First-principles data

GFN1-xTB (tight binding) predicts that Ga4Al3As7 [R3m, #160] (R3m order with 14% unlike pairs) has a V/N of 23.0 A^3/atom. PET-OMat-S (machine-learned potential) gives Ni3AgCu2Bi2 [Pmm2] a V/N of 16.2 A^3/atom. LDA predicts that NbS2 (niobium disulfide) [P6_3mc, #186] has a V/N of 18.3 A^3/atom. PBEsol predicts that 2H-copper indium oxide [P6_3/mmc, #194] (-3.6% biaxial strain in the (0001) plane) has a V/N of 13.0 A^3/atom. When unstrained CuInO2 (R-3m) is measured, the volume is 13.60 Å³/atom (diffraction). r2SCAN predicts that Ba2SnTiO6 [P4/mmm, #123] (at 6 GPa) has a V/N of 13.0 A^3/atom. LAK gives ordered Si0.5Sn0.5 [R-3m, #166] a V/N of 28.3 A^3/atom. LDA predicts that BaZnVO4 [I4mm, #107] (at 10 GPa) has a V/N of 12.3 A^3/atom. PBEsol predicts that ZnIn5 [R32, #155] (-0.5% biaxial strain in the (0001) plane) has a V/N of 24.0 A^3/atom.